DFT results

WMoSe4 (P-6m2) | GFN1-xTB (tight binding) (remark: doubtful: it relaxed to a cell whose proportions differ from the given one's by over 8%) | lowest zone-centre optic mode frequency (negative when imaginary): 20.26 cm-1
LiHNb2O6 (R3) | GGA-PBE | lowest zone-centre optic mode frequency (negative when imaginary): -1461 cm-1 | average ε$_∞$: 6.010 | direction-averaged n(0): 2.451 | Δn (n$_e$ − n$_o$): -0.145
InGa$_3$Te$_2$Se$_2$ (#156) | LDA | lowest zone-centre optic mode frequency (negative when imaginary): 19.05 cm-1
Y4PO4I (C2/m) | MACE-MPA-0 (machine-learned potential) | lowest zone-centre optic mode frequency (negative when imaginary): -52.00 cm-1
rocksalt SnTe, (001) in-plane biaxial strain of -1.5% | SevenNet-0 (machine-learned potential) | lowest zone-centre optic mode frequency (negative when imaginary): 14.11 cm-1
Pb$_2$SSe (#166), ε$_{biax}$ = +1.5% in the (0001) plane, all other strains zero | PET-MAD-S 1.6 (machine-learned potential) | lowest zone-centre optic mode frequency (negative when imaginary): 30.51 cm-1
Sn2SbAuTe5 (P3m1) | SevenNet-l3i5 (machine-learned potential) | lowest zone-centre optic mode frequency (negative when imaginary): -28.79 cm-1
zinc-blende GaN (F-43m), +1.5% uniaxial strain along [111], other dimensions held | MACE-MPA-0 (machine-learned potential) | lowest zone-centre optic mode frequency (negative when imaginary): 480.6 cm-1
scheelite ThGeO$_4$, (001) in-plane biaxial strain of -0.75% | GGA-PBEsol | lowest zone-centre optic mode frequency (negative when imaginary): 110.3 cm-1 | average ε$_∞$: 4.492 | direction-averaged n(0): 2.119 | Δn (n$_e$ − n$_o$): 0.011; vs experiment: unstrained ThGeO4 (I41/amd): refractive index 1.954 (at 589 nm, along c, polarizing microscope)
SnSiO$_4$ (#164) | SevenNet-0 (machine-learned potential) | lowest zone-centre optic mode frequency (negative when imaginary): -249.5 cm-1
InAlAsSb (#156), (10-10) in-plane biaxial strain of -0.75% | GGA-PBEsol | lowest zone-centre optic mode frequency (negative when imaginary): 38.78 cm-1
IrCu2 (P-3m1), -4.5% biaxial strain in the (0001) plane, other dimensions held | CHGNet 0.3.0 (machine-learned potential) | lowest zone-centre optic mode frequency (negative when imaginary): 68.05 cm-1
KAg$_2$BN$_2$ (#139) | PET-OMat-S (machine-learned potential) | lowest zone-centre optic mode frequency (negative when imaginary): -34.30 cm-1
Ge$_3$Si (#156) | GGA-PBEsol | lowest zone-centre optic mode frequency (negative when imaginary): 57.55 cm-1
AuCuBr2 (P3m1) | GGA-PBE | lowest zone-centre optic mode frequency (negative when imaginary): -30.21 cm-1
In$_2$SbP (#115) | revPBE | lowest zone-centre optic mode frequency (negative when imaginary): 49.90 cm-1
KScTi$_2$O$_6$ (#225) | GGA-PBE | lowest zone-centre optic mode frequency (negative when imaginary): -323.2 cm-1
Al$_3$AsSb$_2$ (#44) | GGA-PBEsol | lowest zone-centre optic mode frequency (negative when imaginary): 62.62 cm-1
GeSe, sheet, -1% biaxial strain in its plane | GGA-PBEsol | lowest zone-centre optic mode frequency (negative when imaginary): 70.26 cm-1
C (Fd-3m), -1% biaxial strain in the (111) plane | r²SCAN+D3(BJ) | lowest zone-centre optic mode frequency (negative when imaginary): 1337 cm-1
cubic SrTiO$_3$ (#221), (001) in-plane biaxial strain of +1.6% | LDA | lowest zone-centre optic mode frequency (negative when imaginary): -142.2 cm-1 | average ε$_∞$: 6.427; vs experiment: unstrained SrTiO3 (Pm-3m): electronic permittivity 6.1 (refractive index squared)
TiAl (#187), ε$_{biax}$ = +1.6% in the (11-20) plane, all other strains zero | GGA-PBEsol | lowest zone-centre optic mode frequency (negative when imaginary): 165.4 cm-1
BAl2AsSb2 (Cm) | MACE-MPA-0 (machine-learned potential) | lowest zone-centre optic mode frequency (negative when imaginary): 74.95 cm-1
ZnSnPAs (#25), -0.5% uniaxial deformation along [010] | PET-OMat-S (machine-learned potential) | lowest zone-centre optic mode frequency (negative when imaginary): 67.59 cm-1
CuPbSTe (R3m) | LDA | lowest zone-centre optic mode frequency (negative when imaginary): 23.57 cm-1
HfTiC2 (P4/mmm) | GGA-PBEsol | lowest zone-centre optic mode frequency (negative when imaginary): 226.7 cm-1
GeBiIn$_3$Te$_7$ (#156) | rVV10 | lowest zone-centre optic mode frequency (negative when imaginary): -57.53 cm-1
CdZn$_2$S$_3$ (#156) | GGA-PBE | lowest zone-centre optic mode frequency (negative when imaginary): 47.57 cm-1 | average ε$_∞$: 6.088 | direction-averaged n(0): 2.467
TiCrC2 (R-3m), -3.6% uniaxial strain along [0001] | GGA-PBE | lowest zone-centre optic mode frequency (negative when imaginary): 182.4 cm-1
Mo$_4$Cr$_2$CN (#164) | PET-OMat-S (machine-learned potential) | lowest zone-centre optic mode frequency (negative when imaginary): -84.76 cm-1
YNiPb$_3$ (#65) | PET-OMat-S (machine-learned potential) | lowest zone-centre optic mode frequency (negative when imaginary): -44.88 cm-1
Cd2STe (P3m1), +0.75% biaxial strain in the (0001) plane | GGA-PBEsol | lowest zone-centre optic mode frequency (negative when imaginary): 30.10 cm-1